In3AuBa2 (Cm) by DFT-PBEsol -> volume 29.6 Å³/atom
ZnPd2V (P4/mmm) by DFT-PBEsol -> elastic constant C13 151.4 GPa, elastic constant C33 259.7 GPa, elastic constant C44 108.8 GPa, Drude plasma energy (mean over directions) 5.004 eV, Drude plasma energy (in the basal plane) 4.865 eV, Drude plasma energy (along c) 5.272 eV
IrMo2Ti (F-43m), using the TiMo2Al cell parameters by TPSS -> density of states within about 0.2 eV of the Fermi level 0.836 states/eV per atom, mean Fermi velocity 3.233 10⁵ m/s
KSnF3 (P21/m) by DFT (LDA) -> volume 18.0 Å³/atom; vs experimental value: KSnF3 (P-1): volume = 19.00 Å³/atom (293 K, diffraction)
CsKNa2S2 (P4mm) by PET-OMAD-S+D3(BJ) (machine-learned potential) -> elastic constant C44 9.48 GPa, Poisson's ratio (Hill average) 0.307, longitudinal speed of sound in a polycrystal 3.833 km/s, transverse speed of sound in a polycrystal 2.024 km/s, elastic Debye temperature 227.6 K
alpha-titanium(III) oxide by r2SCAN+rVV10 -> density of states within about 0.4 eV of the Fermi level 0.534 states/eV per atom
nickel indium sulfide (C2/m) by r2SCAN+rVV10 -> bulk modulus 41 GPa
NiGe (P213) by DFT-HSE06 -> lowest optical phonon at the zone centre (negative if imaginary) 79.01 cm⁻¹
ZrTiBr8 (P2) by MACE-MPA-0+D3(BJ) (machine-learned potential) -> shear modulus (Hill average) 7.18 GPa, Young's modulus (Hill average) 18.17 GPa, Poisson's ratio (Hill average) 0.266
Sn2PbMgTe4 (P2/m), ε_biax = +1.5% in the (001) plane by SCAN -> volume 31.8 Å³/atom
Ga2Al2SrS7 (P-1) by DFT-r2SCAN (remark: doubtful) -> hole mass (harmonic mean over directions) 1.112 m_e
Sr2Zn3CdGe2Si2 (C2) by DFT-PBEsol -> formation energy -0.34 eV/atom
Sc4Rh4Te3S (P-43m) by DFT-HSE06 (remark: doubtful: it includes the strain energy of another functional's geometry) -> energy of mixing from ScRhTe and ScRhS in the F-43m structure 35.12 meV/atom
MgPd2Cu (Fm-3m) by DFT-r2SCAN -> density of states within about 0.2 eV of the Fermi level 0.172 states/eV per atom, mean Fermi velocity 10.09 10⁵ m/s
Al2In3P3As2 (Imm2) by DFT-r2SCAN -> lowest optical phonon at the zone centre (negative if imaginary) 48.96 cm⁻¹
FeTaO4 (I-4m2) by DFT-r2SCAN -> volume 12.3 Å³/atom
NaCsS (P4_2/mmc) by DFT (LDA) -> formation energy -0.96 eV/atom
Heusler GaRu2V by HISS -> lowest optical phonon at the zone centre (negative if imaginary) 223.0 cm⁻¹
InCdZnPN4 (Pc) by r2SCAN+D4 (remark: doubtful) -> mean electronic relative permittivity 5.712, long-wavelength refractive index (mean over directions) 2.390
In7P5As2 (R3m) by DFT-r2SCAN -> formation energy -0.38 eV/atom
Al2CuPt (Fm-3m) by GAM -> formation energy -0.55 eV/atom
AuIn2 (Fm-3m), -1.6% uniaxial strain along [111] by HISS -> density of states within about 0.2 eV of the Fermi level 0.284 states/eV per atom, mean Fermi velocity 14.21 10⁵ m/s, energy relative to the unstrained cell 2.354 meV/atom, uniaxial stress, positive in tension -1.857 GPa
GaRhRuZr (F-43m) by PBEsol+DMFT -> largest lasting moment of a d shell in the paramagnet 0.033 μB, largest instantaneous moment of a d shell 1.437 μB, mass enhancement of the quasiparticles 1.103
NaLiBe2As2 (P-3m1) by DFT-PBEsol -> hole mass (harmonic mean over directions) 0.350 m_e, shear modulus (Hill average) 36.40 GPa, Young's modulus (Hill average) 87.24 GPa, elastic constant C11 173.6 GPa, elastic constant C12 41.50 GPa